* PtPdNi2 [I4/mmm]: WC magnetic moment 0.54 μB per atom
* Na3LiFe4O8 [C2/m]: PBE+U volume 10.7 Å³ per atom
* Ga2AlN3 [P3m1], P3m1 order with 17% unlike pairs: PET-MAD-S 1.6 (machine-learned potential) energy relative to the P63mc order 0.372 meV/atom
* GaI3O9 [P63], +1.2% biaxial strain in the (0001) plane: PBE lattice constant a 9.327 Å, lattice constant c 5.391 Å, density 4.861 g/cm³, mean distance to the nearest neighbour 1.850 Å, shortest distance from Ga to its first shell of neighbours 2.010 Å, longest distance from Ga to its first shell of neighbours 2.021 Å; vs expt.: unstrained GaI3O9 (P63): a = 9.092, c = 5.286 Å (290 K, diffraction)
* trigonal InAlBN3 [P3m1]: HSE06 calculated smallest direct gap 0.696 eV
* rhombohedral AlBAs2 [R3m]: HSEsol calculated band gap 1.02 eV
* ScCd2 [I41/amd], on the lattice of ScZn2: PBE mean distance to the nearest neighbour 2.837 Å, mean distance from the Cd site to its 12 nearest neighbours 2.908 Å
* InTe, sheet, +1% uniaxial strain in its plane, at right angles to a shortest lattice vector: GLLB-SC calculated band gap 2.17 eV
* trigonal W2MoReS8 [P3m1]: r2SCAN+D3(BJ) density of states within about 0.4 eV of the Fermi level 0.277 states/eV per atom
* GeSb2Se2Te2, 2D slab, -0.75% in-plane biaxial strain: PET-OMAD-S (machine-learned potential) energy relative to the unstrained cell 0.517 meV/atom, mean in-plane stress, positive in tension -0.550 N/m
* hexagonal strontium titanate (SrTiO3) [P6_3/mmc], uniaxially strained by +2% along [1-100]: PBEsol hole mass (harmonic mean over directions) 1.782 m_e, energy relative to the unstrained cell 2.081 meV/atom, uniaxial stress, positive in tension 3.497 GPa
* monoclinic CoPtNi6Si8 [Pm], at p = 2.5 GPa: PBEsol calculated band gap 0.00 eV
* hexagonal LaRh5 [P6/mmm]: LAK density of states within about 0.2 eV of the Fermi level 1.032 states/eV per atom
* YAgOSe [R3m], at 16 GPa: PBEsol change in volume -13.77 %
* orthorhombic zinc selenite (ZnSeO3) [Pbca], uniaxially strained by +0.75% along [100]: PBEsol volume 13.5 Å³ per atom; vs expt.: unstrained ZnSeO3 (Pbca): volume 13.40 Å³/atom (diffraction)
* Sn2ZrPtS4Se4, sheet, +1.5% uniaxial strain in its plane, at right angles to a shortest lattice vector: PBE0@PBE ionization energy 6.74 eV
* t-selenium, (0001) in-plane biaxial strain of +2.4%, no out-of-plane cell relaxation: LDA hole mass (harmonic mean over directions) 0.213 m_e, energy relative to the unstrained cell 5.054 meV/atom, mean in-plane stress, positive in tension 1.330 GPa; vs expt.: unstrained Se (trigonal, P3121): hole mass 1.4 m_e (density-of-states)
* monoclinic HfTiNb2N4 [P2/m]: PET-OMat-S (machine-learned potential) bulk modulus 278 GPa
* tetragonal Ti2NbC2N [I4mm]: PET-OMAD-S (machine-learned potential) volume 10.1 Å³ per atom
* rhombohedral SnGe3Te4 [R-3m], (10-10) biaxial strain, ε = +0.8%: PBE calculated band gap 0.25 eV
* hexagonal Zr6CoAl2 [P-62m]: PBEsol lattice constant a 7.852 Å, lattice constant c 3.285 Å, density 6.252 g/cm³, mean distance to the nearest neighbour 2.751 Å, shortest distance from Zr to its first shell of neighbours 2.558 Å, longest distance from Zr to its first shell of neighbours 3.285 Å; vs expt.: a = 7.93, c = 3.31 Å (β1-K2UF6 type, X-ray powder diffraction), density 6.08 g/cm³ (β1-K2UF6 type, X-ray density, X-ray powder diffraction)
* monoclinic CoNi7Ge4Si4 [Pm], (010) biaxial strain, ε = -2%: LDA density of states within about 0.4 eV of the Fermi level 0.309 states/eV per atom
* alpha-silicon nitride, uniaxially strained by -1% along [1-100]: GFN1-xTB (tight binding) calculated smallest direct gap 5.276 eV; vs expt.: unstrained Si3N4 (P31c): optical gap 5.6 eV (powder, diffuse reflectance edge)
* Cu3In2AlO6 [P-3m1], -0.5% biaxial strain in the (10-10) plane: PBEsol energy relative to the unstrained cell 0.667 meV/atom, mean in-plane stress, positive in tension -1.535 GPa